Calculated properties

crystal & space group & case & functional & n(0) (HSE06, IPA) & Δn(ω→0) (IPA on HSE06 bands) & measured \\
\hline
rutile MnF2 & P42/mnm & wavelength: 193 & HSE06 with independent particles, at long wavelengths & 1.48 & 0.020 & refractive index 1.4 (single crystal, at 6000 nm), size of the birefringence 0.029 (at 632 nm) \\
ilmenite-type LN & - & wavelength: 589 & HSE06 with independent particles, at long wavelengths & 2.03 & 0.219 & LiNbO3 (R3c): refractive index 2.3 (single crystal, birefringent), size of the birefringence 0.09 (single crystal, at 589 nm) \\
Ag2HgSnSe2S2 & C2 & wavelength: 248 & HSE06 with independent particles, at long wavelengths & 2.64 & 0.025 & - \\
As1 Ba2 Cd1 P1 & Cmc2$_{1}$, #36 & wavelength: 589 & HSE06 with independent particles, at long wavelengths & 2.93 & 0.030 & - \\
chalcopyrite-type CuPN$_{2}$ & - & wavelength: 589 & HSE06 with independent particles, at long wavelengths & 2.24 & 0.013 & - \\
alpha-rhodium sesquioxide & - & wavelength: 320 & HSE06 with independent particles, at long wavelengths & 2.80 & 0.083 & - \\
Sc2SnTe4 & C2/m & wavelength: 193 & HSE06 with independent particles, at long wavelengths & 3.34 & 0.087 & - \\
silver monoxide & P2$_{1}$/c, #14 & wavelength: 589 & HSE06 with independent particles, at long wavelengths & 3.04 & 0.830 & - \\
Cu1 In1 Mg1 Te3 & Cm, #8 & wavelength: 589 & HSE06 with independent particles, at long wavelengths & 2.68 & 0.062 & - \\
Ba1 N2 Zr1 & P4/nmm, #129 & wavelength: 589 & HSE06 with independent particles, at long wavelengths & 2.46 & 0.141 & - \\
Cl2 S3 Tl8 & C2/m, #12 & wavelength: 1550 & HSE06 with independent particles, at long wavelengths & 2.817 & 0.087 & - \\
BaCa2(AsO4)2 & R-3 & wavelength: 589 & HSE06 with independent particles, at long wavelengths & 1.75 & 0.002 & - \\